Computed values

[vdW-DF-C09] Ba2PbTi3O9 [No. 164]: electron band mass = 0.60 m0
[DFT (LDA)] SnHgSe2 [No. 187] (remark: doubtful): density of states N(E) averaged over approximately E_F ± 0.2 eV = 0.065 states/eV per atom
[PET-OMAD-S+D3(BJ) (machine-learned potential)] CuAlBr4 [No. 65]: frequency of the lowest Γ-point optical mode (negative values denote imaginary frequencies) = -45.20 cm⁻¹
[r2SCAN+D4] InAs, +2% biaxial strain in (001), no Poisson relaxation: total energy per atom referenced to zero strain = 8.235 meV/atom, mean biaxial stress (tension positive) = 2.330 GPa
[DFT (PBE)] ZrTa2Nb3N6 [C2/m], at 12 GPa: cell volume per atom = 11 A^3/atom
[PET-OMat-S+D3(BJ) (machine-learned potential)] Sc2InAl2N5 [R-3m], +1.5% shear strain between [11-20] and [1-100]: total energy per atom referenced to zero strain = 1.082 meV/atom, shear stress τ = 2.235 GPa
[rev-vdW-DF2] Cr2O3 [R-3c], at 10 GPa: computed smallest valence-to-conduction band gap at the same k-point = 1.477 eV [experimental value: Cr2O3 (corundum, R-3c): smallest direct gap = 3.2 eV (film, 300 K, UV-Vis-IR absorption)]
[DFT (PBEsol)] Ca3Mg3Gd2 [No. 166], (0001) biaxial strain, ε = +2.4%: a-axis length = 5.726 angstrom, c lattice constant = 27.28 angstrom, density = 3.265 g/cc, average nearest-neighbor distance ⟨d_NN⟩ = 3.268 angstrom, d_min(Ca–first shell) = 3.448 angstrom, distance from Ca to its farthest first-shell neighbor = 3.883 angstrom
[PET-MAD-S 1.6 (machine-learned potential)] Ga3As2Sb [No. 156]: formation energy per atom = -0.3 eV per atom
[DFT (LDA)] In4GaAs2Sb3 [No. 160], (001) biaxial strain, ε = +3%: computed energy band gap = 0.0 eV
[DFT (r2SCAN)] GeTiO4 [No. 186]: cell volume per atom = 23 A^3/atom
[DFT (LDA)] Ge4SSe3 [No. 4], uniaxially strained by +1.2% along [010]: computed smallest valence-to-conduction band gap at the same k-point = 0.924 eV
[DFT (PBEsol)] YAlN2 [I41/amd]: directional harmonic mean hole mass ⟨1/m_h*⟩⁻¹ = 0.440 m0
[DFT (PBEsol)] bixbyite In2O3 [Ia-3] (remark: without LO-TO splitting): ω_max(Γ) = 598 cm⁻¹ [experimental value: highest zone-centre phonon = 636 cm⁻¹ (at 10 K, by Raman spectroscopy, on a single crystal)]
[DFT (PBE)] Al2PAs [No. 156], +3% biaxial strain in (0001), no Poisson relaxation: total energy per atom referenced to zero strain = 21.45 meV/atom, mean biaxial stress (tension positive) = 4.896 GPa
[PET-MAD-S 1.6 (machine-learned potential)] GeSn4C [Imm2] (remark: without LO-TO splitting): ω_max(Γ) = 457 cm⁻¹